rhombohedral RbLaSe2 [No. 166]; WC (remark: doubtful: it includes the strain energy of another functional's geometry); formation enthalpy: -1.79 eV/atom
tetragonal Zr3GeO8 [No. 121], Fe_Ge defect, substitution level 1/4; r²SCAN+rVV10; substitutional energy: 2.42 eV
hexagonal TiIrGe [No. 187]; GGA-PBEsol; θ_D^el: 364.8 K [experimental value: TiIrGe (Pnma): Debye temperature = 399 K (polycrystal, calorimetric, T^3 term of low-temperature specific heat)]
SnGe2Si3N8 [Imm2], C substituting for N (next to 2 Ge and 2 Si), 1 in 16; r²SCAN; lattice parameter a: 5.762 angstrom; unit-cell edge length b: 5.762 angstrom; unit-cell edge length c: 8.192 angstrom; average nearest-neighbor distance at the 4-coordinate dopant site: 1.978 angstrom; relative change in volume per atom: 0.998 %
trigonal Hf3Zr3IrSb2 [No. 157], Zr_Hf⁰ defect, 27 atoms/cell; r²SCAN+SOC; near-Fermi-level density of states (DOS, window half-width ≈ 0.4 eV): 0.680 states/eV per atom
tetragonal LaTa2Fe3 [No. 123], (110) surface plane, 10.7 Å thick; r²SCAN; average nearest-neighbor distance ⟨d_NN⟩: 2.634 angstrom; z_max − z_min of the slab's atomic positions: 10.30 angstrom; shortest interatomic distance: 2.479 angstrom
rhombohedral PdNi2Si4 [No. 166], Al_Si defect (9-fold site), substitution level 1/16; HSE; substitutional energy: -0.51 eV
monoclinic Mg2ZrRh [No. 12], Rh_Mg⁰ defect (12-fold site), 32 atoms/cell; HSEsol; near-Fermi-level density of states (DOS, window half-width ≈ 0.4 eV): 0.447 states/eV per atom
rhombohedral Y2Ir3Zn [No. 166], Ir_Zn⁰ defect, 24-site supercell, all Δμ = 0 relative to the elemental phases; r²SCAN; defect formation enthalpy ΔH_f: -0.49 eV
SnGeSSe [P21/m]; LDA (VWN); theoretical min. direct gap: 0.889 eV
tetragonal Sn6SiO8 [No. 119], Na_Sn defect, substitution level 1/12; HSE (remark: doubtful); theoretical maximum bandgap in the neighbourhood of the Fermi energy: 1.481 eV; net μ_spin per cell: 0.250 μ_B; largest on-site spin moment: 0.023 μ_B
beta-NiAs2, (100) surface plane, 9.5 Å thick; r²SCAN+rVV10 (remark: doubtful: it includes the strain energy of another functional's geometry); surface energy σ: 1.55 J m⁻²
orthorhombic ordered Sc0.4Al0.6N [No. 44], C_N defect (next to 4 Al), substitution level 1/25; r²SCAN; lattice parameter a: 3.231 angstrom; unit-cell edge length b: 16.52 angstrom; unit-cell edge length c: 4.498 angstrom; average nearest-neighbor distance at the 4-coordinate dopant site: 2.012 angstrom; relative change in volume per atom: 0.975 %
CoNiB [Fdd2], (010) surface, 4.6 Å film; DFT-LDA; total magnetic moment per atom: 0.21 μB per atom
Ga2TeS [P63mc], sheet, 1 layer; rVV10; formation enthalpy: -0.40 eV/atom
trigonal ordered Mg0.5Zn0.5S [No. 156]; GGA-PBEsol; mean electronic dielectric constant ε_∞: 5.044; directionally averaged long-wavelength refractive index: 2.246; n_e − n_o: -0.019
monoclinic ordered CdSiAs1.5P0.5 [No. 5]; HSE; m_e*: 0.15 m0
monoclinic Au2Cu8Si [No. 12], (100) surface plane, 12.7 Å thick; GGA-PBEsol; surface energy σ: 1.59 J m⁻²
Hg3ZnTe4 [I-42m], Cd substituting for Hg (site 1 of 2), 1 in 12; r²SCAN50; theoretical maximum bandgap in the neighbourhood of the Fermi energy: 2.549 eV; theoretical HOMO-LUMO energy gap ΔE_HL: 2.549 eV
Ca3MgPd8 [R3m], Ti substituting for Ca (next to 3 Ca, 1 Mg and 12 Pd), 1 in 12; GGA-PBEsol; substitutional energy: 1.56 eV
tetragonal LaNiGe3 [No. 107], Al_Ge defect (5-fold site), substitution level 1/15; r²SCAN; substitutional energy: -0.01 eV
rhombohedral LaZr4Se8 [No. 166], S_Se defect (3-fold site), substitution level 1/16; SevenNet-0 (machine-learned potential); substitutional energy: -0.27 eV
HfCoSi [Pnma]; PET-OMat-S (machine-learned potential); formation enthalpy: -0.86 eV/atom
monoclinic IrAu2Zn5 [No. 12], B_i⁰ defect, 32 atoms/cell; vdW-DF2; near-Fermi-level density of states (DOS, window half-width ≈ 0.4 eV): 0.275 states/eV per atom
orthorhombic ZrIrGa2 [No. 63]; PET-OMAD-S (machine-learned potential) (remark: without LO-TO splitting); highest-frequency Γ mode without LO–TO splitting: 243 cm^-1
SnSiO4 [Cmmm], neutral H interstitial, 24-atom cell; GGA-PBEsol; theoretical maximum bandgap in the neighbourhood of the Fermi energy: 2.147 eV; theoretical HOMO-LUMO energy gap ΔE_HL: 0.000 eV
orthorhombic Pt3NiCu4 [No. 38], Vac_Pt⁰ defect (next to 5 Cu, 1 Ni and 6 Pt), 32 atoms/cell; WC; near-Fermi-level density of states (DOS, window half-width ≈ 0.4 eV): 0.961 states/eV per atom; spin polarization around the Fermi energy: -11.76 %; net μ_spin per cell: 1.438 μ_B; largest on-site spin moment: 0.389 μ_B
triclinic PbCdSn2Se4 [No. 2], Pb_Se⁰ defect (next to 2 Cd, 1 Pb and 3 Sn), 32 atoms/cell; HSE; theoretical HOMO-LUMO energy gap ΔE_HL: 0.000 eV
RbLi2F3 [I4/mmm], (100) surface, 3.9 Å film; GGA-PBEsol; ionisation energy: 6.92 eV
trigonal Mg2Pd4In3 [No. 164], (11-20) surface plane, 4.5 Å thick; vdW-DF2 (remark: doubtful: it includes the strain energy of another functional's geometry); surface energy σ: 0.43 J m⁻²
tetragonal Ru4CuAl5 [No. 123], (101) surface plane, 11.8 Å thick; HSE (remark: doubtful: it includes the strain energy of another functional's geometry); surface energy σ: 2.64 J m⁻²
Hf2Nb2CN2 [Imm2]; HSE (remark: doubtful: it includes the strain energy of another functional's geometry); formation enthalpy: -1.14 eV/atom